First-principles data

We ran LAK on tetragonal magnesium chromium oxide MgCr2O4 (space group I4_1/amd, #141) and found that its calculated largest energy gap near the Fermi level is 2.802 eV and its calculated energy gap between occupied and unoccupied states is 2.802 eV. In the lab, MgCr2O4 (Fd-3m) shows a band gap of 3.47 eV (nanostructure, UV-vis absorbance). We ran SevenNet-0 (machine-learned potential) on Ge2Sb2Se2Te2S (space group Cm) and found that its E_f is -0.16 eV per atom. We ran revPBE on the (100) facet of tetragonal Pt-Cu-Al compound PtCuAl4 (space group I422, #97) (9.1 Å film) and found that its vacuum work function is 3.87 eV. We ran LDA on a neutral missing Zr atom (v_Zr) (6-fold site) in rhombohedral zirconium tin nitride Zr3Sn3N8 (space group R-3m, #166) (28-atom cell) and found that its net spin magnetisation per cell is 4 μB and its largest local spin magnetic moment μ_spin is 0.556 μB. When a neutral missing Ti atom (v_Ti) (site 1 of 2) in monoclinic ordered Hf0.2Ti0.8N (space group C2/m, #12) (30-atom cell) is calculated with rev-vdW-DF2, the N(E) within ~0.4 eV of E_F is 0.309 states/eV per atom. We ran PBE+D3 on the (10-10) surface of hexagonal diamond Sn (space group P63/mmc) (4.0 Å film, hydrogen-capped) and found that its calculated energy band gap is 1.23 eV. In the lab, bulk Sn (α) shows a band gap of 0.0 eV (0 K, direct). We ran PBEsol on orthorhombic Sc3ZrB2C4 (space group Amm2, #38) and found that its E_f is -0.65 eV per atom. When a neutral native Te interstitial (Te_i) in hexagonal ordered W0.5Mo0.5Te2 (space group P-6m2, #187) (24-atom cell) is calculated with PBE+D3(BJ), the net spin magnetisation per cell is 0.056 μB and the largest local spin magnetic moment μ_spin is 0.011 μB. When a Hf-for-Sc substitution (Hf_Sc) (site 3 of 3) in monoclinic Nb2Sc2BC (space group Cm, #8) (25% Hf) is calculated with PBE, the a-axis lattice constant is 11.18 Å, the lattice parameter b is 6.494 Å, the c is 6.467 Å, the average distance from the dopant site to its 3 nearest neighbors is 2.321 Å and the volumetric strain based on volume per atom is -0.722 %. We ran PBE on the (010) facet of chalcostibite-type CuSbSe2 (10.1 Å film) and found that its surface formation energy is 0.21 J/m2. We ran rVV10 on a neutral native Mo interstitial (Mo_i) in hexagonal ordered W0.5Mo0.5S2 (space group P-6m2, #187) (24-atom cell) (remark: doubtful: the moment doesn't fit the electron count, so bands are partly filled on this k-mesh) and found that its net spin magnetisation per cell is 0.585 μB and its largest local spin magnetic moment μ_spin is 0.228 μB. When a sheet of Hf3S4Se2 is calculated with PBE, the E_vac − E_VBM is 5.79 eV. When the (101) facet of L10 FeNi (6.1 Å film) is calculated with RPBE (remark: doubtful: it includes the strain energy of another functional's geometry), the surface formation energy is 2.15 J/m2. We ran AM05 on a Ti-for-In substitution (Ti_In) (site 2 of 3) in rhombohedral ordered In0.6Al0.4N (space group R3m, #160) (1 in 12) (remark: doubtful: it includes the strain energy of another functional's geometry) and found that its substitution energy is -2.55 eV. When a neutral O interstitial in CdZn2S3 (space group I-4m2) (30-atom cell, from the pure elements) is calculated with PBE (remark: doubtful: it includes the strain energy of another functional's geometry), the energy of formation is 0.42 eV. We ran PBE+D3(BJ) on rhombohedral Zn2PI (space group R3m, #160) and found that its frequency of the lowest Γ-point optical mode (negative values denote imaginary frequencies) is 46.12 cm⁻¹. We ran PBE+D3(BJ) on W2MoS5Se (space group Cm) and found that its harmonic average of the effective mass of holes over crystal directions is 0.680 m_0. When monoclinic AlTiZr2Hf2N6 (space group C2, #5) is calculated with SevenNet-0 (machine-learned potential), the polycrystalline shear modulus in the Voigt-Reuss-Hill approximation is 117.9 GPa, the E_Hill is 308.1 GPa, the ω_max(Γ) of the simulation cell is 581.0 cm⁻¹, the energy of mixing ΔE_mix (reference states: HfZrTiN3 and HfZrAlN3, both in space group C2) is -2.208 meV atom⁻¹, the isotropic Poisson ratio (VRH) is 0.307 and the polycrystalline longitudinal sound velocity is 7.013 km/s. We ran HSE06@PBE on monoclinic BiSbS3 (space group Cm, #8) and found that its calculated energy band gap is 1.18 eV. We ran PBE on a neutral missing Be atom (v_Be) (next to 3 P) in hexagonal Be2K2AsP (space group P-6m2, #187) (24-atom cell, from the pure elements) and found that its energy of formation is 2.01 eV. When a sheet of alpha-SnO (space group P4/nmm) (3 layers) is calculated with optB88-vdW, the CBM depth below vacuum is 3.45 eV. Measurements on SnO (P4/nmm) find an electron affinity of 3.8 eV (printed film about 4 nm thick, UPS). When trigonal titanium oxide TiO2 (space group P3_221, #154) is calculated with MACE-MPA-0 (machine-learned potential), the E_f is -3.18 eV per atom. As measured, TiO2 (phase not stated) has a formation enthalpy of -218 kcal/mol, or -3.151 eV/atom (291 K, crystalline). When the (001) facet of osbornite (TiN) (8.3 Å film) is calculated with PBE, the surface formation energy is 1.35 J/m2. When an isolated sheet of monoclinic ordered PtS0.5Se1.5 (space group Pm, #6) (2 layers) is calculated with rev-vdW-DF2 (remark: doubtful), the E_vac − E_VBM is 5.05 eV. When the (11-20) facet of rhombohedral aluminum gallium magnesium oxide AlGaMgO4 (space group R3m, #160) (4.7 Å film) is calculated with PBEsol, the calculated E_g^dir is 2.799 eV. When a (110)-oriented film of BN (about 8 Å thick, with Al for the outermost B) is calculated with PBEsol, the CBM depth below vacuum is 2.75 eV. We ran HSE06@PBE on trigonal ordered GaSe0.75S0.25 (space group P3m1, #156) and found that its calculated largest energy gap near the Fermi level is 1.866 eV and its calculated energy gap between occupied and unoccupied states is 1.866 eV. When monoclinic ordered In0.25Ga0.75N (space group Pm, #6) is calculated with GFN1-xTB (tight binding), the average volume per atom is 13.9 A^3/atom. When the (010) facet of orthorhombic hafnium oxide HfO2 (space group P2_12_12, #18) (7.7 Å film) is calculated with PBEsol, the CBM depth below vacuum is 1.71 eV. In the lab, HfO2 (phase not stated) shows an electron affinity of 2.5 eV. We ran vdW-DF-C09 on a neutral missing Si atom (v_Si) (site 3 of 8) in trigonal GeSi2 (space group P3m1, #156) (48-atom cell, Ge-rich) (remark: doubtful: it includes the strain energy of another functional's geometry) and found that its energy of formation is 2.49 eV. We ran LDA on the (11-20) facet of trigonal ordered Ga0.5Al0.5N (space group P3m1, #156) (4.8 Å film) (remark: doubtful: it includes the strain energy of another functional's geometry) and found that its surface formation energy is 2.48 J/m2. We ran PBE+D3(BJ) on an isolated sheet of monoclinic WTeS (space group C2/m, #12) (1 layer) and found that its harmonic average of the effective mass of holes over crystal directions is 1.798 m_0.